DFT results

We ran r2SCAN+SOC on calcium platinum silicide (Ca3Pt4Si2) [C2/m] and found that its average volume per atom is 19.8 Å3/atom.
When titanium gallium oxide (TiGaO3) [R3c] is calculated with MACE-MPA-0 (machine-learned potential), the average volume per atom is 10.6 Å3/atom.
We ran r2SCAN meta-GGA on titanium telluride (Ti2Te) [I4/mmm] and found that its average volume per atom is 18.2 Å3/atom.
We ran PET-MAD-S 1.6 (machine-learned potential) on HfS2 (hafnium disulfide) [Fd-3m] and found that its average volume per atom is 23.1 Å3/atom.
When CaPdNiP2 [I-4m2] is calculated with DFT (PBEsol), the average volume per atom is 15.1 Å3/atom.
We ran r2SCAN meta-GGA on Mg8Sb3AsN2 [Amm2] and found that its average volume per atom is 18.7 Å3/atom.
When the Zr-Mo-Ga compound Zr4MoGa3 [I4/mcm] is calculated with r2SCAN+SOC, the average volume per atom is 18.7 Å3/atom.
When rock salt cadmium sulfide is calculated with r2SCAN meta-GGA, the average volume per atom is 20.3 Å3/atom. Experimentally, CdS (F-43m) has a volume of 24.81 Å³/atom (diffraction).
We ran r2SCAN meta-GGA on V3Si5Ge [C2] and found that its average volume per atom is 12.8 Å3/atom.
We ran r2SCAN+D3(BJ) on radium lutetium molybdenum oxide (Ra2LuMoO6) [Fm-3m] and found that its average volume per atom is 14.7 Å3/atom.
When ordered Sn0.25Si0.75O2 [P-4m2] is calculated with MACE-MPA-0 (machine-learned potential), the average volume per atom is 19.8 Å3/atom.
When the Ti-Ni-Ag-Al compound Ti3NiAg2Al15 [Cm] is calculated with r2SCAN meta-GGA, the average volume per atom is 15.9 Å3/atom.
We ran DFT (PBEsol) on scandium platinum silicide (ScPt2Si) [Cmcm] and found that its average volume per atom is 15.6 Å3/atom.
We ran MACE-MPA-0 (machine-learned potential) on PdCoGe2Si2 [R3m] and found that its average volume per atom is 15.6 Å3/atom.
When Ge3Si2C [I-4m2] is calculated with r2SCAN meta-GGA, the average volume per atom is 18.0 Å3/atom.
We ran SevenNet-0 (machine-learned potential) on Pb2OF2 [P42/nmc] and found that its average volume per atom is 20.7 Å3/atom. Measurements on it find a volume of 19.02 Å³/atom (diffraction).
When Ir3Co [P-6m2] is calculated with r2SCAN meta-GGA, the average volume per atom is 13.6 Å3/atom.
We ran DFT (PBEsol) on V3MnRe2Co3Pt3 [P-1] (remark: doubtful: it relaxed to a cell whose proportions differ from the given one's by over 8%) and found that its average volume per atom is 12.7 Å3/atom.
When lanthanum silver silicide (La2AgSi3) [P-6m2] is calculated with MACE-MPA-0 (machine-learned potential), the average volume per atom is 22.8 Å3/atom.
When Bi2SSe2 [R3m] is calculated with r2SCAN+rVV10, the average volume per atom is 28.0 Å3/atom.
When HfAg [P4/nmm] is calculated with r2SCAN meta-GGA, the average volume per atom is 19.3 Å3/atom.
When ordered MoSe1.5S0.5 [P-1] is calculated with r2SCAN+D3(BJ), the average volume per atom is 20.8 Å3/atom.
We ran PET-OMAD-S (machine-learned potential) on C49 zirconium disilicide and found that its average volume per atom is 16.3 Å3/atom. In the lab, ZrSi2 (Cmcm) shows a volume of 16.71 Å³/atom (diffraction).
When Bi3Sb2S [C2/m] is calculated with SOGGA, the average volume per atom is 28.5 Å3/atom.
When ordered CuS0.5Te0.5 [I-42d] is calculated with DFT-LDA, the average volume per atom is 20.0 Å3/atom.
We ran PET-OMat-S (machine-learned potential) on Ga2AlNP2 [I-4m2] and found that its average volume per atom is 17.5 Å3/atom.
We ran PET-MAD-S 1.6 (machine-learned potential) on Al2Cu2Pd2TiZr [P-4m2] and found that its average volume per atom is 15.0 Å3/atom.
We ran r2SCAN meta-GGA on the Nb-Ru compound Nb5Ru [P4/mmm] and found that its average volume per atom is 17.2 Å3/atom.
When the Zr-Co-Ni-Bi compound Zr2CoNiBi2 [P-4m2] is calculated with HISS, the average volume per atom is 19.4 Å3/atom.
When the Ta-Nb compound Ta2Nb9 [C2/m] is calculated with r2SCAN meta-GGA, the average volume per atom is 18.0 Å3/atom.
When the Y-Cu-Al compound Y2CuAl3 [Cm] is calculated with DFT (PBEsol), the average volume per atom is 19.8 Å3/atom.
When the Mg-Mo-Ir compound MgMo4Ir5 [P4/mmm] is calculated with DFT (PBEsol), the average volume per atom is 14.6 Å3/atom.